{"formula": "HCdOBr", "sg": "P63mc", "xc": "LDA", "directionally averaged hole effective mass (harmonic mean) [m0]": 1.030}
{"formula": "monoclinic Cd4S2TeSe", "sg": "#6", "case": "1 + 1 superlattice", "xc": "GGA-PBEsol", "average distance between Se and its 4 nearest neighbours [Å]": 2.627, "average distance between Te and its 4 nearest neighbours [Å]": 2.764}
{"formula": "GaAlP2", "sg": "P-4m2", "xc": "MACE-MPA-0+D3(BJ) (machine-learned potential)", "atomic volume [A^3/atom]": 20.2}
{"formula": "aluminum", "xc": "GGA-PBE", "lattice parameter a [Å]": 4.039, "mass per unit volume [g/cm3]": 2.719, "mean NN distance [Å]": 2.856, "average distance between Al and its 12 nearest neighbours [Å]": 2.856, "experiment": "a = 4.04 Å (fcc, 298 K), density = 2.7 g/cm³ (cast)"}
{"formula": "monoclinic Ge4SSeTe2", "sg": "#6", "xc": "rev-vdW-DF2", "remark": "doubtful: the gap is so narrow that the bands may be inverted", "directionally averaged hole effective mass (harmonic mean) [m0]": 0.211}
{"formula": "trigonal Hf2ZrCN2", "sg": "#156", "xc": "PET-OMat-S (machine-learned potential)", "atomic volume [A^3/atom]": 12.2}
{"formula": "tetragonal SnGeSi4", "sg": "#119", "case": "1 + 1 superlattice", "xc": "PET-OMat-S (machine-learned potential)", "transverse wave speed cT in a polycrystalline solid [km/s]": 3.537, "θD from the mean sound velocity [K]": 409.2}
{"formula": "monoclinic PdNiSiGe", "sg": "#6", "case": "1 + 1 superlattice", "xc": "LDA", "atomic volume [A^3/atom]": 13.7}
{"formula": "tetragonal BaSrAl8", "sg": "#129", "case": "2 + 2 superlattice", "xc": "PET-OMAD-S (machine-learned potential)", "bulk modulus K [GPa]": 51}
{"formula": "tetragonal LiSc", "sg": "#129", "case": "4 + 4 superlattice", "xc": "r²SCAN", "theoretical E_gap [eV]": 0.00}
{"formula": "monoclinic PdPtSi2", "sg": "#11", "case": "1 + 1 superlattice", "xc": "MACE-MPA-0 (machine-learned potential)", "bulk modulus K [GPa]": 164}
{"formula": "hexagonal Al2B2N2AsP", "sg": "#187", "case": "3 + 3 superlattice", "xc": "PET-OMat-S+D3(BJ) (machine-learned potential)", "atomic volume [A^3/atom]": 14.2}
{"formula": "GeSb2S4", "case": "sheet, two layers, parallel, S over a deeper S", "xc": "rev-vdW-DF2", "density of states N(E) averaged over approximately EF ± 0.2 eV [states/eV per atom]": 0.124, "interlayer binding energy of the bilayer [J/m2]": 0.328}
{"formula": "ScSbTe3", "case": "two-dimensional crystal", "xc": "r²SCAN+rVV10", "remark": "doubtful: it includes the strain energy of another functional's geometry", "formation energy per atom [eV per atom]": -0.70}
{"formula": "monoclinic LiGaSeS", "sg": "#10", "case": "1 + 1 superlattice", "xc": "PBE+D3", "electron effective mass [m0]": 0.51}
{"formula": "gallium(II) sulfide", "case": "two-dimensional crystal", "xc": "r²SCAN+D3(BJ)", "ionization potential [eV]": 6.60}
{"formula": "WSeS", "sg": "P-6m2", "case": "4 + 4 superlattice", "xc": "HSE06@PBE", "theoretical E_gap [eV]": 1.00, "experiment": "WSeS (P3m1): optical gap = 1.89 eV (film, 1 layer, 4 K, reflectance contrast and photoluminescence)"}
{"formula": "tin disulfide", "case": "two-dimensional crystal, two layers, turned 180°, S over S", "xc": "HSEsol", "ionization potential [eV]": 7.37}
{"formula": "monoclinic PtNiSiGe", "sg": "#6", "case": "1 + 1 superlattice", "xc": "PET-OMat-S (machine-learned potential)", "bulk modulus K [GPa]": 146}
{"formula": "hexagonal tin antimonide", "sg": "#191", "case": "2 + 2 superlattice", "xc": "GGA-PBEsol", "atomic volume [A^3/atom]": 27.4, "experiment": "SnSb (Fm-3m): volume = 28.79 Å³/atom (diffraction)"}
{"formula": "hexagonal NbMoSe2S2", "sg": "#187", "case": "2 + 2 superlattice", "xc": "GFN1-xTB (tight binding)", "atomic volume [A^3/atom]": 17.6}
{"formula": "In2SeS", "case": "sheet, two layers, parallel, Se over a hollow", "xc": "HSE06@PBE", "theoretical direct gap Eg,dir [eV]": 1.906}
{"formula": "HfZrCoP", "sg": "Pm", "case": "1 + 1 superlattice", "xc": "GGA-PBE", "atomic volume [A^3/atom]": 16.4}
{"formula": "In2Ga2Sb3P", "sg": "Cmm2", "case": "1 + 1 superlattice", "xc": "GGA-PBEsol", "theoretical E_gap [eV]": 0.00}
{"formula": "BiSbSe2Te", "case": "two-dimensional crystal, two layers, parallel, Se over Te", "xc": "PBE+D3", "electron affinity (EA) [eV]": 4.72}
{"formula": "monoclinic HfZrTaNbS8", "sg": "#6", "case": "2 + 2 superlattice", "xc": "PBE+D3(BJ)", "formation energy per atom [eV per atom]": -1.38}
{"formula": "Ir2Au3", "sg": "Immm", "xc": "GGA-PBEsol", "mass per unit volume [g/cm3]": 20.50, "mean NN distance [Å]": 2.716, "lattice parameter a [Å]": 2.785, "b lattice parameter [Å]": 4.057, "lattice parameter c [Å]": 13.98, "average distance between Au and its 12 nearest neighbours [Å]": 2.823}
{"formula": "Cu3TeSe", "sg": "P4mm", "case": "1 + 1 superlattice", "xc": "PET-OMat-S (machine-learned potential)", "atomic volume [A^3/atom]": 18.1}
{"formula": "monoclinic ZrHf2PdSi4", "sg": "#6", "xc": "PET-OMat-S (machine-learned potential)", "formation energy per atom [eV per atom]": -0.64}
{"formula": "zirconium disulfide", "case": "two-dimensional crystal, two layers, parallel, S over Zr", "xc": "PBE+D3(BJ)", "lattice parameter a [Å]": 3.639, "mean NN distance [Å]": 2.557, "height difference Δz between the highest and lowest atoms [Å]": 8.808, "distance between the centres of the two layers [Å]": 5.892}
{"formula": "tungsten disulfide", "case": "two-dimensional crystal, two layers, parallel, S over S", "xc": "PBE+D3(BJ)", "electron affinity (EA) [eV]": 3.82}
{"formula": "HfTiB2", "sg": "Pmc21", "xc": "GGA-PBEsol", "atomic volume [A^3/atom]": 11.6}